Computed values

PBE0 run on Li2LaAlO4 (I-42m), +2.4% biaxial strain in the (110) plane, other dimensions held finished: calculated energy gap = 7.1 eV
HSE06 run on ordered CdS0.2Te0.8 (R3m) finished: calculated energy gap = 1.1 eV
HISS run on fluorite-type H2La finished: calculated energy gap = 0.0 eV; vs experiment: band gap = 0 eV (a metal, no gap)
HSE06 run on LaIrGaN (P4/nmm), on the lattice of LaPtGaN finished: calculated energy gap = 0.0 eV
HSE06 run on Y2TeS (R3m) finished: calculated energy gap = 0.0 eV
ωB97X run on kesterite Ag2S4SnZn finished: calculated energy gap = 6.3 eV
HSE06+D3(BJ) run on H2NNa (P-421m) finished: calculated energy gap = 4.3 eV
HSEsol run on ScInW2N6 (Pm), -3% biaxial strain in the (100) plane, other dimensions held finished: calculated energy gap = 2.5 eV
HSE06 run on Ag2SSnTe3Zn (Cm) finished: calculated energy gap = 0.4 eV
WC run on O2RbRh (R-3m) finished: calculated energy gap = 1.2 eV
r2SCAN run on Cu2MgSc (Immm) finished: calculated energy gap = 0.0 eV
HSE06 run on Ag2SeTe2Ti (Cmc21), cell parameters taken from Ag2SnSeTe2 finished: calculated energy gap = 1.0 eV
HISS run on BHfInTi2 (P4/mmm) finished: calculated energy gap = 0.0 eV
HSE06 run on Pt5W (P-62m), uniaxial [1-100] strain of +3% finished: calculated energy gap = 0.0 eV
HSE06 run on KAg2SbSe4 (I-42m), +0.5% biaxial strain in the (100) plane finished: calculated energy gap = 1.1 eV
HSE06 run on SSe2Y2 (P-1) finished: calculated energy gap = 2.1 eV
HISS run on Al3As3Ga2Sb2 (Cm), -0.5% (001) biaxial strain finished: calculated energy gap = 1.7 eV
optB88-vdW run on SrPbP (P4/nmm) finished: calculated energy gap = 0.0 eV
SCAN0 run on BiO3Y (R-3) finished: calculated energy gap = 4.8 eV; vs experiment: BiO3Y (defective fluorite-type cubic, Fm-3m): smallest direct gap = 3.6 eV (film, spectroscopic ellipsometry and optical transmission)
r²SCAN+D3(BJ) run on S (P3221), shear strain of +3.6% between the [1-100] and [11-20] directions finished: calculated energy gap = 2.2 eV; vs experiment: unstrained S (Fddd): band gap = 2.5 eV
HSE06 run on Cu3Pt2 (C2/m) finished: calculated energy gap = 0.0 eV
r²SCAN+D3(BJ) run on BeTe2Zn (P3m1), -0.75% (0001) biaxial strain finished: calculated energy gap = 2.1 eV
LMBJ run on Ca2SCl2 (R-3m) finished: calculated energy gap = 5.0 eV
HSE06 run on AgAl7 (Pmmm) finished: calculated energy gap = 0.0 eV
HISS run on FeSi-type RuSi (P213), -3% uniaxial strain along [001] finished: calculated energy gap = 0.8 eV; vs experiment: unstrained RuSi (P213): band gap = 0.26 eV (electrical transport)
HISS+SOC run on PtAu3 (C2/m), +2.4% biaxial strain in the (001) plane finished: calculated energy gap = 0.0 eV
HSE06 run on Cd2NF (I41/amd) finished: calculated energy gap = 0.0 eV; vs experiment: Cd2NF (alloy, Fm-3m): optical gap = 2.48 eV (298 K, UV-vis diffuse reflectance)
HSE06 run on GeMgSe4Zn (I-4) finished: calculated energy gap = 2.9 eV
PBEsol run on O8P2SrTa (C2/m), +2% (001) biaxial strain finished: calculated energy gap = 0.0 eV
mTASK run on CdHgMg2S2Se2 (Pmm2) finished: calculated energy gap = 2.6 eV
rev-vdW-DF2 run on AlCNb2 (R3m) finished: calculated energy gap = 0.0 eV; vs experiment: AlCNb2 (MAX phase): band gap = 0 eV (metallic, no gap)
HSE06 run on ScIn2GaN4 (C2/m) finished: calculated energy gap = 1.9 eV